| crystal | symmetry | system | measured | functional | remark | result |
|---|---|---|---|---|---|---|
| Ga3AsSb2 | P3m1, No. 156 | (11-20) slab, 8.5 Å film | - | GGA-PBEsol | - | ionization potential 4.7 eV |
| GaS | - | Te substituting for S in a sheet, 1 in 18 | - | LDA | doubtful | electron affinity 4.2 eV |
| Na2MnCl4 | Pbam, No. 55 | (010) slab, 6.0 Å film | - | PBE+U | - | maximum atom-resolved spin moment 4.636 μB |
| In2Al2As2SbP | Pm | - | - | PET-MAD-S 1.6+D3(BJ) (machine-learned potential) | - | aggregate compressional wave velocity VP 4.659 km/s; polycrystalline shear wave velocity 2.552 km/s; Debye temperature (elastic) 285.9 K |
| antimony(III) sulfide | Pnma, No. 62 | 2D slab, 1 layer | - | PBE+D3(BJ) | - | electron affinity 4.2 eV |
| ordered Ga0.5Al0.5N | P3m1, No. 156 | (11-20) slab, 7.9 Å film | - | GGA-PBEsol | - | mean nearest-neighbour (NN) spacing 1.862 Å; slab thickness between the outermost nuclei 6.406 Å; closest atom–atom distance 1.797 Å |
| Mo6C5 | C2/m, No. 12 | (110) slab, 4.4 Å film | - | GGA-PBE | - | vacuum work function 3.9 eV |
| BiSb5Se3Te6 | Cm, No. 8 | neutral Cu(i), 45-atom cell, from the pure elements | - | PBEsol+D3(BJ) | doubtful: it includes the strain energy of another functional's geometry | defect formation energy 0.8 eV |
| WMoNi4 | C2/m | - | - | GGA-PBEsol | - | ΔEf -0.1 eV per atom |
| GaAl2P3 | Imm2, No. 44 | (010) slab, 17.4 Å film | - | GGA-PBE | doubtful: it includes the strain energy of another functional's geometry | surface energy σ 0.9 J m-2 |
| ordered MoS1.5Se0.5 | C2/m, No. 12 | 2D slab, 3 layers | MoS1.5Se0.5 (alloy, P63/mmc): optical gap = 1.79 eV (1 layer, photoluminescence) | HSE06@PBE | - | theoretical band gap Eg 1.5 eV |
| InGa2P3 | P3m1, No. 156 | (11-20) slab, 7.9 Å film | - | GGA-PBEsol | - | theoretical band gap Eg 1.2 eV |
| Zn3S2Se | Imm2, No. 44 | (100) slab, 3.9 Å film | - | PBE+D4 | doubtful: it includes the strain energy of another functional's geometry | surface energy σ 0.5 J m-2 |
| Sc2CN | P4/mmm, No. 123 | - | - | MACE-MPA-0 (machine-learned potential) | - | V/N 12 Å3/atom |
| cubic SrF2 | Fm-3m | - | a = 5.78 Å, density = 4.24 g/cm³ (293 K) | GGA-PBEsol | - | cell parameter a 5.764 Å; ρ_calc 4.356 g/cm^3; mean nearest-neighbour (NN) spacing 2.496 Å; closest atom–atom distance 2.496 Å |
| HfSnSiGeO8 | Imm2, No. 44 | Bi(Sn), 1 in 4 | - | GGA-PBEsol | doubtful | total spin magnetic moment of the cell 0.924 μB |
| Ga3TeSe2 | - | 2D slab | - | GGA-PBE | - | ΔEf -0.5 eV per atom |
| zirconium oxide | - | (100)-oriented film, about 9 Å thick | - | GGA-PBE | - | cell parameter a 3.621 Å; unit-cell parameter b 5.283 Å; mean nearest-neighbour (NN) spacing 2.067 Å; separation of the outermost nuclei along the surface normal 7.395 Å |
| MnP-type nickel monogermanide | - | (100) slab, 8.0 Å film | - | GGA-PBEsol | - | surface energy σ 2.0 J m-2 |
| indium monobismuthide | P4/nmm, No. 129 | (100) slab, 7.3 Å film | - | RPBE | - | surface energy σ 0.3 J m-2 |
| tantalum monocarbide | - | (110)-oriented film, about 8 Å thick | - | GGA-PBE | - | near-Fermi-level density of states (DOS, window half-width ≈ 0.2 eV) 0.433 states/eV per atom |
| Pt2GeSi | P21/m | - | - | GGA-PBE | doubtful: it includes the strain energy of another functional's geometry | ΔEf -0.5 eV per atom |
| WZ aluminium arsenide | - | - | AlAs (cubic, F-43m): band gap = 2.16 eV (indirect) | PBE+D3(BJ) | - | theoretical widest band gap in the vicinity of the Fermi level 1.740 eV; theoretical energy gap between occupied and unoccupied states 1.740 eV |
| FeRu | P4/mmm, No. 123 | (110) slab, 9.1 Å film | - | GGA-PBEsol | doubtful | mean nearest-neighbour (NN) spacing 2.458 Å; slab thickness between the outermost nuclei 7.252 Å; closest atom–atom distance 2.398 Å |